K2PaF7 (C2/c): calculated and measured properties

Volume: calculated: r²SCAN+rVV10 14.85 Å³/atom; DFT (r2SCAN) 15.26 Å³/atom | expt.: 15.15 Å³/atom (100 K, diffraction); 15.44 Å³/atom (diffraction)